Simulation summary

[r2SCAN+D3(BJ)] AgPtSr6 (Amm2): mean atomic volume = 39.5 Å³/atom
[Stillinger-Weber (force field)] Cd6S3SeTe2 (P3m1): mean atomic volume = 28.1 Å³/atom
[rigid-ion Morse (force field)] cubic perovskite strontium metasilicate, +1.5% uniaxial strain parallel to [110]: mean atomic volume = 10.5 Å³/atom [expt.: unstrained SrSiO3 (C2/c): volume 14.87 Å³/atom (293 K, diffraction)]
[SevenNet-0 (machine-learned potential)] GaB2N2P (I-4m2) (remark: doubtful: it relaxed to a cell whose proportions differ from the given one's by over 8%): mean atomic volume = 9.5 Å³/atom
[optB86b-vdW] calcium nickel nitride (P4_2/mmc): mean atomic volume = 14.6 Å³/atom [expt.: volume 14.98 Å³/atom (diffraction)]
[mBEEF] Ag4BC (P4/mmm): mean atomic volume = 14.6 Å³/atom
[PBEsol] SnGeSi6 (Pm): mean atomic volume = 21.9 Å³/atom
[r2SCAN+rVV10] V3Se2 (I4/mmm): mean atomic volume = 16.4 Å³/atom
[PBEsol+D3(BJ)] AgNaS (P6_3/mmc) (remark: doubtful: it relaxed to a cell whose proportions differ from the given one's by over 8%): mean atomic volume = 18.3 Å³/atom
[PET-OMAD-S (machine-learned potential)] K4SSe (R-3m): mean atomic volume = 34.8 Å³/atom
[MACE-MPA-0 (machine-learned potential)] AuMg2As (Fm-3m): mean atomic volume = 19.0 Å³/atom
[LDA] Na2K2SeTe (P4mm): mean atomic volume = 29.4 Å³/atom
[rVV10] Sc2H2IBr3 (P3m1): mean atomic volume = 20.7 Å³/atom
[LDA] CoTe5 (P2/m), under an applied pressure of 3 GPa: mean atomic volume = 26.0 Å³/atom
[HSE06] Y2NiZn (P4/mmm): mean atomic volume = 21.1 Å³/atom
[optPBE-vdW] Al2ZnHf3 (P4/mmm): mean atomic volume = 18.7 Å³/atom
[PBEsol] Ir2Ti2Ca (I4/mmm), under an applied pressure of 2.5 GPa: mean atomic volume = 18.7 Å³/atom
[r2SCAN+rVV10] ZrTiS3Se (Cm): mean atomic volume = 21.8 Å³/atom
[BLYP] B2 PdLu: mean atomic volume = 21.1 Å³/atom [expt.: volume 19.91 Å³/atom (diffraction)]
[SevenNet-l3i5 (machine-learned potential)] BaFeSO6 (P312): mean atomic volume = 13.7 Å³/atom
[PBEsol] AlMg3 (Fmmm): mean atomic volume = 20.7 Å³/atom
[r²SCAN] Nb4N5 (I4/m), +0.75% uniaxial strain parallel to [100]: mean atomic volume = 11.3 Å³/atom [expt.: unstrained Nb4N5 (I4/m): volume 11.28 Å³/atom (diffraction)]
[GFN1-xTB (tight binding)] InGa3P4 (Pm), at 3 GPa: mean atomic volume = 22.3 Å³/atom
[MACE-MPA-0 (machine-learned potential)] Zn2CdMg2S5 (I-4m2): mean atomic volume = 22.5 Å³/atom
[HISS] Sr2IrCd (Cm): mean atomic volume = 36.3 Å³/atom
[HSE06] BaSiTe3 (C2/m): mean atomic volume = 36.5 Å³/atom
[SG4] Mg2NaInSe4 (Cm): mean atomic volume = 27.1 Å³/atom
[PBEsol] GaIn4PSb4 (R3m): mean atomic volume = 31.7 Å³/atom
[r²SCAN] ZnAlCu2Mg8 (P422), +0.5% uniaxial strain parallel to [001]: mean atomic volume = 18.9 Å³/atom
[mBEEF] W4V5 (P-3m1): mean atomic volume = 14.0 Å³/atom
[PBEsol] Zr6Si2P (P-62m): mean atomic volume = 18.8 Å³/atom
[PBEsol] Ga2Ba (Fd-3m): mean atomic volume = 23.7 Å³/atom